| formula | symmetry | system | lab value | theory | electron affinity [eV] |
|---|---|---|---|---|---|
| ZrO2 | - | (100) film, about 10 Å thick | - | HSE06@PBE | 3.08 |
| ordered Sc0.6Ga0.4N (100) | No. 12 | slab thickness = 13.5 Å | - | PW91 | 3.22 |
| Bi2Se2Te | - | nanosheet | - | PBE+D3 | 4.90 |
| diamond cubic elemental silicon (111) | No. 227 | hydrogen-terminated film, 15.7 Å thick | - | GGA-PBEsol | 3.93 |
| wurtzite ZnO | P63mc | (11-20) surface, 9.9 Å film | electron affinity 4.38 eV ((11-20) face) | GGA-PBE | 4.88 |
| Si3C2Ge | Imm2 | (100) surface, 8.0 Å film | - | GGA-PBE | 4.86 |
| SrBiSbO6 (11-20) | No. 149 | slab thickness = 5.4 Å | - | GGA-PBEsol | 5.24 |
| stishovite (SiO2) | P42/mnm | (100) surface, 10.6 Å film | SiO2 (phase not stated): electron affinity 0.9 eV | GGA-PBE | 4.03 |
| t-hafnium(IV) oxide (100) | - | slab thickness = 14.2 Å | HfO2 (phase not stated): electron affinity 2.5 eV | HSE06@PBE | 1.31 |
| MoTe4Br | P-1 | sheet, 2 layers | - | r2SCAN+rVV10 | 4.01 |
| trigonal tellurium (0001) | No. 152 | slab thickness = 6.0 Å | Te (P3121): electron affinity 4.6 eV | GGA-PBE | 5.23 |
| HfSnO4 (001) | No. 14 | slab thickness = 8.0 Å | - | r²SCAN | 3.87 |
| indium monoantimonide-I (110) | - | slab thickness = 9.4 Å | electron affinity 4.59 eV (single crystal, (110) face, photoelectric threshold minus gap) | GGA-PBE | 3.86 |
| RbFeMo2O8 (rubidium iron molybdate) | No. 164 | (10-10) facet, slab thickness = 9.7 Å | - | DFT-LDA | 4.75 |
| ordered Sc0.5In0.5N (010) | No. 12 | slab thickness = 6.5 Å | - | r²SCAN | 3.89 |
| ordered AlP0.5As0.5 (11-20) | No. 156 | slab thickness = 11.9 Å | - | r²SCAN | 3.80 |